First-principles data

Task: estimate the HSE06 result for Ga<sub>4</sub>NP<sub>2</sub>As (space group #25).
Answer: average volume per atom 18.3 Å3/atom

Q: What does r²SCAN give for hexagonal InGaO3 (space group P63/mmc) (+0.8% biaxial strain in the (11-20) plane)?
A: The strain energy E<sub>s</sub> is 1.135 meV atom⁻¹ and the mean biaxial stress (tension positive) is 2.223 GPa.

Task: estimate the PBEsol result for AcScSO<sub>6</sub> (space group #149).
Answer: θ<sub>D</sub> from elastic constants 448.4 K

Q: What does TASK give for MgS (space group #136) (at the lattice parameters of MgSe)?
A: The theoretical band gap E<sub>g</sub> is 5.46 eV.

Task: estimate the HSE06 result for NiAg<sub>8</sub> (space group #139).
Answer: theoretical band gap E<sub>g</sub> 0.00 eV

Task: estimate the PBEsol result for SrCaTi<sub>2</sub>N<sub>4</sub> (space group #99) (remark: without LO-TO splitting).
Answer: highest-frequency Γ mode without LO–TO splitting 824 1/cm

Q: What does HSE06 give for GaAl<sub>2</sub>NP<sub>2</sub> (space group #8)?
A: The theoretical band gap E<sub>g</sub> is 1.21 eV.

Q: What does CHGNet 0.3.0+D3(BJ) (machine-learned potential) give for wurtzite ZnS (space group #186) ((10-10)-plane biaxial strain: +2%)?
A: The strain energy E<sub>s</sub> is 5.292 meV atom⁻¹ and the mean biaxial stress (tension positive) is 2.143 GPa.

Q: What does r²SCAN give for GaN (space group #136)?
A: The unit cell dimension a is 5.468 angstrom, the c lattice constant is 3.183 angstrom, the density is 5.845 g/cm3 and the average nearest-neighbor distance is 1.916 angstrom.
In experiments on GaN (hexagonal, P63mc), the density is 6.1 g/cm³ (293 K).

Q: What does PET-OMat-S (machine-learned potential) give for CdP<sub>2</sub> (space group #33) (remark: without LO-TO splitting)?
A: The highest-frequency Γ mode without LO–TO splitting is 449 1/cm.
Experiment gives CdP2 (P43212) a highest zone-centre phonon of 465.7 cm⁻¹ (single crystal, infrared reflectance).

Q: What does DD-RSH-CAM give for CsLi2F3 (space group I4/mmm)?
A: The theoretical minimum direct band gap is 13.02 eV.

Task: estimate the PBEsol result for LiPdP (space group #216).
Answer: intrinsic resistivity at 300 K 15.0 μΩ cm